When Be3PbS2Se2 (R3m) is calculated with PET-OMat-S (machine-learned potential), the elastic stiffness coefficient c$_{11}$ is 106.1 GPa, the elastic stiffness coefficient c$_{12}$ is 36.93 GPa, the elastic stiffness coefficient c$_{13}$ is 28.08 GPa, the elastic stiffness coefficient c$_{33}$ is 105.1 GPa and the elastic stiffness coefficient c$_{44}$ is -64.36 GPa.

We ran PET-OMat-S (machine-learned potential) on Au2 Cd1 Pd1 Zn4 (R$\bar{3}$m, no. 166) and found that its elastic stiffness coefficient c$_{11}$ is 144.7 GPa, its elastic stiffness coefficient c$_{12}$ is 87.37 GPa, its elastic stiffness coefficient c$_{13}$ is 66.58 GPa, its elastic stiffness coefficient c$_{33}$ is 137.4 GPa and its elastic stiffness coefficient c$_{44}$ is 11.98 GPa.

When F2 Zn1 (Fm$\bar{3}$m, no. 225) is calculated with DFT (PBE) (remark: doubtful: the cell is unstable against strain in DFT), the elastic stiffness coefficient c$_{11}$ is 248.2 GPa, the elastic stiffness coefficient c$_{12}$ is 51.74 GPa and the elastic stiffness coefficient c$_{44}$ is -5.04 GPa.

When Fe2CoNi (P4/mmm) is calculated with PET-OMat-S (machine-learned potential), the elastic stiffness coefficient c$_{11}$ is 166.6 GPa, the elastic stiffness coefficient c$_{12}$ is 190.5 GPa, the elastic stiffness coefficient c$_{13}$ is 135.7 GPa, the elastic stiffness coefficient c$_{33}$ is 230.1 GPa and the elastic stiffness coefficient c$_{44}$ is 98.41 GPa.

We ran PET-OMAD-S (machine-learned potential) on Cu2 Mg1 S2 Se1 (P3m1, no. 156) and found that its elastic stiffness coefficient c$_{11}$ is 95.11 GPa, its elastic stiffness coefficient c$_{12}$ is 65.24 GPa, its elastic stiffness coefficient c$_{13}$ is 53.19 GPa, its elastic stiffness coefficient c$_{33}$ is 107.3 GPa and its elastic stiffness coefficient c$_{44}$ is -1.94 GPa.

We ran PET-OMAD-S (machine-learned potential) on bcc K and found that its elastic stiffness coefficient c$_{11}$ is 1.22 GPa, its elastic stiffness coefficient c$_{12}$ is 6.14 GPa and its elastic stiffness coefficient c$_{44}$ is 3.10 GPa. Experimentally, K (Im-3m) has a C11 of 4.16 GPa (6 K), a C12 of 3.15 GPa (single crystal, 298 K) and a C44 of 1.88 GPa (cubic, single crystal, 295 K).

We ran PET-OMat-S (machine-learned potential) on N1 Nb1 Si1 V1 (R3m, no. 160) and found that its elastic stiffness coefficient c$_{11}$ is 202.7 GPa, its elastic stiffness coefficient c$_{12}$ is 136.7 GPa, its elastic stiffness coefficient c$_{13}$ is 172.2 GPa, its elastic stiffness coefficient c$_{33}$ is 260.3 GPa and its elastic stiffness coefficient c$_{44}$ is -1.51 GPa.

We ran EAM (force field) on Al1 Cu1 (Pm$\bar{3}$m, no. 221) and found that its elastic stiffness coefficient c$_{11}$ is 53.42 GPa, its elastic stiffness coefficient c$_{12}$ is 78.81 GPa and its elastic stiffness coefficient c$_{44}$ is 46.53 GPa.

When Cu1 Nb1 (P$\bar{6}$m2, no. 187) is calculated with MACE-MPA-0 (machine-learned potential) (remark: doubtful: the cell is unstable against strain in DFT), the elastic stiffness coefficient c$_{11}$ is 149.9 GPa, the elastic stiffness coefficient c$_{12}$ is 198.8 GPa, the elastic stiffness coefficient c$_{13}$ is 76.81 GPa, the elastic stiffness coefficient c$_{33}$ is 156.2 GPa and the elastic stiffness coefficient c$_{44}$ is 20.64 GPa.

We ran DFT (PBEsol) on GeTi (Pm-3m) (remark: doubtful: the cell is unstable against strain in DFT) and found that its elastic stiffness coefficient c$_{11}$ is -32.75 GPa, its elastic stiffness coefficient c$_{12}$ is 205.0 GPa and its elastic stiffness coefficient c$_{44}$ is -121.0 GPa.

When LaLuO3 (P3m1) is calculated with DFT (PBE) (remark: doubtful: the cell is unstable against strain in DFT), the elastic stiffness coefficient c$_{11}$ is 205.4 GPa, the elastic stiffness coefficient c$_{12}$ is 141.2 GPa, the elastic stiffness coefficient c$_{13}$ is 77.23 GPa, the elastic stiffness coefficient c$_{33}$ is 141.6 GPa and the elastic stiffness coefficient c$_{44}$ is 62.25 GPa.

When Pb1 Te2 Zn1 (P$\bar{4}$m2, no. 115) is calculated with DFT (PBEsol) (remark: doubtful: the cell is unstable against strain in DFT), the elastic stiffness coefficient c$_{11}$ is 46.68 GPa, the elastic stiffness coefficient c$_{12}$ is 21.24 GPa, the elastic stiffness coefficient c$_{13}$ is 34.10 GPa, the elastic stiffness coefficient c$_{33}$ is 61.34 GPa and the elastic stiffness coefficient c$_{44}$ is -17.28 GPa.

We ran PET-OMAD-S (machine-learned potential) on Cd1 Pb1 Se1 Te1 (P3m1, no. 156) and found that its elastic stiffness coefficient c$_{11}$ is 39.62 GPa, its elastic stiffness coefficient c$_{12}$ is 30.96 GPa, its elastic stiffness coefficient c$_{13}$ is 33.71 GPa, its elastic stiffness coefficient c$_{33}$ is 39.89 GPa and its elastic stiffness coefficient c$_{44}$ is 0.06 GPa.

When Al1 O3 Sc1 (R3m, no. 160) is calculated with MACE-MPA-0+D3(BJ) (machine-learned potential) (remark: doubtful: the cell is unstable against strain in DFT), the elastic stiffness coefficient c$_{11}$ is 129.5 GPa, the elastic stiffness coefficient c$_{12}$ is 250.9 GPa, the elastic stiffness coefficient c$_{13}$ is 107.7 GPa, the elastic stiffness coefficient c$_{33}$ is 220.9 GPa and the elastic stiffness coefficient c$_{44}$ is 41.98 GPa.

We ran PET-MAD-S 1.6 (machine-learned potential) on As2 Pb1 Sn1 (P$\bar{6}$m2, no. 187) and found that its elastic stiffness coefficient c$_{11}$ is 52.66 GPa, its elastic stiffness coefficient c$_{12}$ is 71.02 GPa, its elastic stiffness coefficient c$_{13}$ is 17.96 GPa, its elastic stiffness coefficient c$_{33}$ is 101.9 GPa and its elastic stiffness coefficient c$_{44}$ is 18.62 GPa.

We ran DFT (PBEsol) on rock-salt ZrN (Fm-3m) (remark: doubtful) and found that its elastic stiffness coefficient c$_{11}$ is 589.3 GPa, its Poisson's ratio from the Hill-averaged bulk and shear moduli is 0.253 and its polycrystalline longitudinal elastic wave velocity v$_{l}$ is 8.079 km s⁻¹. Experimentally, it has a C11 of 471 GPa (rock salt) and a Poisson's ratio of 0.26.

When Cu2 Ge1 P1 Sb1 (P4mm, no. 99) is calculated with PET-MAD-S 1.6 (machine-learned potential), the elastic stiffness coefficient c$_{11}$ is 101.8 GPa, the elastic stiffness coefficient c$_{12}$ is 43.87 GPa, the elastic stiffness coefficient c$_{13}$ is 32.66 GPa, the elastic stiffness coefficient c$_{33}$ is 68.43 GPa and the elastic stiffness coefficient c$_{44}$ is -14.09 GPa.

We ran PBE+D3(BJ) on O2 Sn1 Zn1 (P4mm, no. 99) (remark: doubtful: the cell is unstable against strain in DFT) and found that its elastic stiffness coefficient c$_{11}$ is 90.61 GPa, its elastic stiffness coefficient c$_{12}$ is 83.86 GPa, its elastic stiffness coefficient c$_{13}$ is 9.69 GPa, its elastic stiffness coefficient c$_{33}$ is 20.59 GPa and its elastic stiffness coefficient c$_{44}$ is -5.17 GPa.

When LiTl (Fd-3m) is calculated with PET-MAD-S 1.6 (machine-learned potential), the elastic stiffness coefficient c$_{11}$ is 25.56 GPa, the elastic stiffness coefficient c$_{12}$ is 31.28 GPa and the elastic stiffness coefficient c$_{44}$ is 11.44 GPa.

When Bi1 Li1 O2 (P4mm, no. 99) is calculated with r2SCAN+D4 (remark: doubtful: the cell is unstable against strain in DFT), the elastic stiffness coefficient c$_{11}$ is 120.6 GPa, the elastic stiffness coefficient c$_{12}$ is 130.9 GPa, the elastic stiffness coefficient c$_{13}$ is 14.36 GPa, the elastic stiffness coefficient c$_{33}$ is 44.20 GPa and the elastic stiffness coefficient c$_{44}$ is 9.14 GPa.

When Na1 Nb1 S3 (R3c, no. 161) is calculated with r2SCAN meta-GGA (remark: doubtful: the cell is unstable against strain in DFT), the elastic stiffness coefficient c$_{11}$ is 85.67 GPa, the elastic stiffness coefficient c$_{12}$ is 45.92 GPa, the elastic stiffness coefficient c$_{13}$ is 31.89 GPa, the elastic stiffness coefficient c$_{33}$ is 62.36 GPa and the elastic stiffness coefficient c$_{44}$ is 0.12 GPa.

When Ag1 Bi1 O2 (P4mm, no. 99) is calculated with DFT (PBE) (remark: doubtful: the cell is unstable against strain in DFT), the elastic stiffness coefficient c$_{11}$ is 46.57 GPa, the elastic stiffness coefficient c$_{12}$ is 113.6 GPa, the elastic stiffness coefficient c$_{13}$ is 24.38 GPa, the elastic stiffness coefficient c$_{33}$ is 30.01 GPa and the elastic stiffness coefficient c$_{44}$ is 3.35 GPa.

We ran EAM (force field) on AgCu5Al2 (R-3m) and found that its elastic stiffness coefficient c$_{11}$ is 170.7 GPa, its elastic stiffness coefficient c$_{12}$ is 94.06 GPa, its elastic stiffness coefficient c$_{13}$ is 71.18 GPa, its elastic stiffness coefficient c$_{33}$ is 181.3 GPa and its elastic stiffness coefficient c$_{44}$ is 15.32 GPa.

We ran PET-OMat-S (machine-learned potential) on Al2 B2 N3 Sb1 (P3m1, no. 156) and found that its elastic stiffness coefficient c$_{11}$ is -2192 GPa, its elastic stiffness coefficient c$_{12}$ is 2494 GPa, its elastic stiffness coefficient c$_{13}$ is 112.9 GPa, its elastic stiffness coefficient c$_{33}$ is 281.5 GPa and its elastic stiffness coefficient c$_{44}$ is -29.14 GPa.

When Cu1 I6 K2 Lu1 (Fm$\bar{3}$m, no. 225) is calculated with PET-OMat-S (machine-learned potential), the elastic stiffness coefficient c$_{11}$ is 18.13 GPa, the elastic stiffness coefficient c$_{12}$ is 21.41 GPa and the elastic stiffness coefficient c$_{44}$ is 8.52 GPa.

We ran PET-OMAD-S (machine-learned potential) on Zn2Ag2AlAs (P4mm) and found that its elastic stiffness coefficient c$_{11}$ is 102.8 GPa, its elastic stiffness coefficient c$_{12}$ is 70.87 GPa, its elastic stiffness coefficient c$_{13}$ is 68.97 GPa, its elastic stiffness coefficient c$_{33}$ is 150.3 GPa and its elastic stiffness coefficient c$_{44}$ is -53.96 GPa.

When TaSnSe4 (P-6m2) is calculated with PBE+D3(BJ) (remark: doubtful: the cell is unstable against strain in DFT), the elastic stiffness coefficient c$_{11}$ is 129.1 GPa, the elastic stiffness coefficient c$_{12}$ is 42.70 GPa, the elastic stiffness coefficient c$_{13}$ is 17.37 GPa, the elastic stiffness coefficient c$_{33}$ is 57.52 GPa and the elastic stiffness coefficient c$_{44}$ is -58.28 GPa.

When Au1 Cu1 Ga1 Li1 (F$\bar{4}$3m, no. 216) is calculated with PET-OMat-S (machine-learned potential), the elastic stiffness coefficient c$_{11}$ is 82.09 GPa, the elastic stiffness coefficient c$_{12}$ is 85.68 GPa and the elastic stiffness coefficient c$_{44}$ is 48.64 GPa.

When CoRuSi4 (P4/mmm) is calculated with SevenNet-0 (machine-learned potential), the elastic stiffness coefficient c$_{11}$ is 136.9 GPa, the elastic stiffness coefficient c$_{12}$ is 166.0 GPa, the elastic stiffness coefficient c$_{13}$ is 162.6 GPa, the elastic stiffness coefficient c$_{33}$ is 256.8 GPa and the elastic stiffness coefficient c$_{44}$ is 37.08 GPa.

When Ta3C2 (P63/mmc) is calculated with PET-MAD-S 1.6 (machine-learned potential), the elastic stiffness coefficient c$_{11}$ is 366.2 GPa, the elastic stiffness coefficient c$_{12}$ is 111.9 GPa, the elastic stiffness coefficient c$_{13}$ is 166.3 GPa, the elastic stiffness coefficient c$_{33}$ is 456.3 GPa and the elastic stiffness coefficient c$_{44}$ is -2309 GPa.

We ran r2SCAN meta-GGA on Ge1 Hg1 Ni2 (Fm$\bar{3}$m, no. 225) (remark: doubtful: the cell is unstable against strain in DFT) and found that its elastic stiffness coefficient c$_{11}$ is 162.6 GPa, its elastic stiffness coefficient c$_{12}$ is 135.7 GPa and its elastic stiffness coefficient c$_{44}$ is -43.66 GPa.

When anatase-type ZrO$_{2}$ is calculated with PET-MAD-S 1.6 (machine-learned potential), the elastic stiffness coefficient c$_{11}$ is 312.8 GPa, the elastic stiffness coefficient c$_{12}$ is 114.1 GPa, the elastic stiffness coefficient c$_{13}$ is 136.3 GPa, the elastic stiffness coefficient c$_{33}$ is 212.5 GPa and the elastic stiffness coefficient c$_{44}$ is 0.25 GPa.